Simulation summary

face-centered cubic Pt, +0.75% (111) biaxial strain by PET-OMAD-S (machine-learned potential) → volume 15.1 Å3/atom [measured: unstrained Pt (Fm-3m): volume 15.08 Å³/atom (diffraction)]
NbHfS4 in P-6m2 by HSE06+D3(BJ) (remark: without LO-TO splitting) → highest optical phonon frequency at Γ 405 cm^-1
LaAl3 in Pmmn by DFT-HSE06 → volume 22.1 Å3/atom
SnSi4Ge5 in Imm2 by DFT-PBEsol → formation energy per atom 0.04 eV/atom